Calculated properties

At the GGA-PBE level, Cs3Cl2Br [Immm, orthorhombic] (-3.6% uniaxial strain along [100]) shows an average volume per atom of 46 Å3/atom.
At the EAM (force field) level, CoCuAl2 [R3m, rhombohedral] (+3% biaxial strain in the (10-10) plane) shows an average volume per atom of 14 Å3/atom.
At the PBE+D3(BJ) level, VW2MoS8 [P-6m2] shows an average volume per atom of 17 Å3/atom.
At the MACE-MPA-0+D3(BJ) (machine-learned potential) level, BaAg2SnSe4 [I222, orthorhombic] (-3% uniaxial strain along [001]) shows an average volume per atom of 27 Å3/atom. Experiment gives unstrained BaAg2SnSe4 (I222) a volume of 27.81 Å³/atom (298 K, diffraction).
At the RPBE level, CdSnPSb [R3m, rhombohedral] shows an average volume per atom of 33 Å3/atom.
According to PBE+D3(BJ), niobium(V) chloride (NbCl5) [P2_1/c, monoclinic] (remark: doubtful) has an average volume per atom of 30 Å3/atom. In experiments on it, the volume is 26.72 Å³/atom (diffraction).
According to Buckingham (force field), rutile titanium(IV) oxide (at 5 GPa) has an average volume per atom of 10 Å3/atom. In the lab, TiO2 (P42/mnm) at ambient pressure shows a volume of 10.41 Å³/atom (diffraction).
At the GFN1-xTB (tight binding) level, InGa3N4 [P3m1, trigonal] shows an average volume per atom of 14 Å3/atom.
According to GGA-PBEsol, Li2TaNbO6 [R3, rhombohedral] (+2.4% uniaxial strain along [1-100]) has an average volume per atom of 11 Å3/atom.
At the PET-OMat-S (machine-learned potential) level, HgZnSTe [R3m, rhombohedral] (at 2 GPa) shows an average volume per atom of 27 Å3/atom.
According to MACE-MPA-0 (machine-learned potential), HfNb2TiO8 [Pm, monoclinic] (at 8 GPa) has an average volume per atom of 12 Å3/atom.
At the SevenNet-0 (machine-learned potential) level, manganese monoselenide (MnSe) [R-3m, rhombohedral] (+2% biaxial strain in the (11-20) plane) shows an average volume per atom of 21 Å3/atom. As measured, unstrained MnSe (P63mc) has a volume of 24.70 Å³/atom (diffraction).
At the PBE+D3(BJ) level, TaMoSe4 [Cm] (+2% biaxial strain in the (100) plane) shows an average volume per atom of 21 Å3/atom.
According to PET-OMat-S (machine-learned potential), ZnNiC2O6 [R-3, rhombohedral] has an average volume per atom of 10 Å3/atom.
At the r²SCAN+D3(BJ) level, Mo3VS8 [Imm2, orthorhombic] shows an average volume per atom of 18 Å3/atom.
At the GGA-PBEsol level, CaSi6N8 [Imm2, orthorhombic] shows an average volume per atom of 12 Å3/atom.
According to PET-OMAD-S (machine-learned potential), Al2NP [P3m1, trigonal] (at 6 GPa) has an average volume per atom of 14 Å3/atom.
At the GGA-PBE level, Ti4Al2CN [P-3m1, trigonal] (+2.25% biaxial strain in the (0001) plane) shows an average volume per atom of 14 Å3/atom.
According to EAM (force field), Fe3CoNi2 [C2/m] (+3% biaxial strain in the (001) plane) has an average volume per atom of 11 Å3/atom.
According to PET-OMat-S (machine-learned potential), BaSrAl7Ge [P4mm, tetragonal] has an average volume per atom of 23 Å3/atom.
According to GGA-PBEsol, Au3InBi [P2/m] (-2% biaxial strain in the (001) plane) has an average volume per atom of 22 Å3/atom.
According to GGA-PBE, Zr3CN [R-3, rhombohedral] has an average volume per atom of 15 Å3/atom.
According to GGA-PBEsol, LiCuS2 [Pnnm] (-3% biaxial strain in the (010) plane) has an average volume per atom of 16 Å3/atom.
At the rigid-ion Morse (force field) level, BaCaTi2O6 [Amm2, orthorhombic] (-1.5% biaxial strain in the (001) plane) (remark: doubtful) shows an average volume per atom of 12 Å3/atom.
According to SevenNet-0 (machine-learned potential), gallium monophosphide (GaP) has an average volume per atom of 21 Å3/atom. Experiment gives it a volume of 20.24 Å³/atom (diffraction).
At the PET-MAD-S 1.6+D3(BJ) (machine-learned potential) level, Janus SnSSe shows an average volume per atom of 24 Å3/atom.
At the SCAN level, CdMg [Pm-3m, cubic] shows an average volume per atom of 20 Å3/atom. Experiment gives CdMg (Pmma) a volume of 21.31 Å³/atom (diffraction).
According to r²SCAN, cubic perovskite strontium zirconium trioxide has an average volume per atom of 14 Å3/atom. In the lab, SrZrO3 (Pnma) shows a volume of 13.79 Å³/atom (diffraction).
At the DFT-LDA level, rhombohedral potassium metaniobate [R3m, rhombohedral] shows an average volume per atom of 12 Å3/atom. In experiments on KNbO3 (P4mm), the volume is 12.98 Å³/atom (diffraction).
According to SevenNet-l3i5 (machine-learned potential), Ta2Se5 [Cmmm] (at 1.5 GPa) has an average volume per atom of 27 Å3/atom.
At the GGA-PBEsol level, B32 LiCd shows an average volume per atom of 18 Å3/atom.
At the GGA-PBE level, Ba2LaTaO6 [Fm-3m] shows an average volume per atom of 17 Å3/atom.